First-principles data

* Cu3Au-type Pt$_3$Pb: PBEsol volume 16.8 Å³/atom [measured: volume = 16.71 Å³/atom (diffraction)]
* Fe$_9$CoPtPd [Pm], uniaxially strained by -1.6% along [001]: PET-OMat-S (machine-learned potential) volume 12.5 Å³/atom
* 1T-niobium diselenide, under biaxial strain of -1.5% in the (0001) plane: r2SCAN+rVV10 volume 21.6 Å³/atom [measured: unstrained NbSe2 (P-6m2): volume = 21.56 Å³/atom (diffraction)]
* Sn3PO4F3 [R3], -0.5% biaxial strain in the (0001) plane: PBE volume 18.7 Å³/atom [measured: unstrained Sn3PO4F3 (R3): volume = 17.34 Å³/atom (diffraction)]
* CoCuTe$_4$ [P2$_1$/c], under biaxial strain of +1.5% in the (001) plane: PBEsol volume 21.8 Å³/atom
* K$_5$LiSe$_3$ [P$\bar{6}$2m], under 1 GPa: PET-MAD-S 1.6 (machine-learned potential) volume 32.4 Å³/atom
* Hg4S2SeTe [P3m1], P3m1 order with 20% unlike pairs: PBE volume 30.6 Å³/atom
* SrMg2FeH8 [P-3m1]: PET-OMat-S (machine-learned potential) volume 9.6 Å³/atom
* nickel aluminate spinel, uniaxially strained by -1.5% along [110]: PBEsol volume 9.3 Å³/atom
* MgZn$_3$Se$_4$ [P3m1], under biaxial strain of +4.5% in the (0001) plane: LDA volume 23.9 Å³/atom
* lutetium tantalate (LuTaO$_4$) [R$\bar{3}$m]: PBE volume 11.3 Å³/atom [measured: LuTaO4 (P2/c): volume = 11.92 Å³/atom (diffraction)]
* Ga2Al2P3As [Pm]: PET-MAD-S 1.6 (machine-learned potential) volume 21.0 Å³/atom